Computed values

DFT-PBE run on Mn₂AgTe₄ (space group Fd-3m, No. 227) finished: magnetic moment = 0.99 μB/atom
PBEsol+D3(BJ) run on rutile germanium dioxide, at 8 GPa finished: calculated smallest direct gap = 1.716 eV [observed: GeO2 (rutile, P42/mnm) at ambient pressure: band gap 4.68 eV (10 K, optical absorption)]
EAM (force field) run on Ni₃Fe (space group R-3m, No. 166), +2% uniaxial strain along [11-20], other dimensions held finished: energy relative to the unstrained cell = 3.862 meV/atom, uniaxial stress, positive in tension = 5.442 GPa
DFT-PBE run on Sn3Se2Te (space group P-3m1), +1.5% biaxial strain in the (0001) plane, other dimensions held finished: energy relative to the unstrained cell = 4.127 meV/atom, mean in-plane stress, positive in tension = 1.474 GPa
DFT-PBEsol run on Sn₄SSe₇ (space group P3m1, No. 156) finished: density of states within about 0.4 eV of the Fermi level = 0.393 states/eV per atom
DFT-PBE run on Ta₂NbVO₁₀ (space group Pm, No. 6) finished: formation energy = -2.66 eV/atom
DFT-PBEsol run on MoCoSi (space group Amm2, No. 38), +1.5% uniaxial strain along [001] finished: lattice constant a = 7.350 Å, lattice constant b = 4.771 Å, lattice constant c = 8.258 Å, density = 8.394 g/cm³, mean distance to the nearest neighbour = 2.403 Å, shortest distance from Mo to its first shell of neighbours = 2.658 Å
DFT (r2SCAN) run on HfNb2CN2 (space group P3m1) finished: formation energy = -1.25 eV/atom
r²SCAN+SOC run on Sn₃TiS₅Se₃ (space group P3m1, No. 156) (remark: doubtful: it includes the strain energy of another functional's geometry) finished: formation energy = -0.67 eV/atom
HSE06@PBE run on CdHgZnS3 (space group Imm2), +6.75% shear strain between [001] and [100] finished: calculated band gap = 1.68 eV
PET-OMat-S (machine-learned potential) run on Al₆N₅Sb (space group P3m1, No. 156) finished: lowest optical phonon at the zone centre (negative if imaginary) = 23.65 cm⁻¹
PW91 run on chalcopyrite CuInS2 (space group I-42d) finished: volume = 21.8 Å³/atom [observed: volume 21.04 Å³/atom (diffraction)]